## rock-salt PbTe [Fm-3m], +1.2% uniaxial strain along [001]
DFT-PBEsol results
remark: without LO-TO splitting
highest zone-center phonon: 43 cm-1
measured: unstrained PbTe (Fm-3m): highest zone-centre phonon = 31.69 cm⁻¹ (300 K, zone-centre TO phonon)

## RbAu$_{4}$Cd$_{6}$ [P$\bar{6}$m2]
DFT-r2SCAN results
calculated band gap: 0.00 eV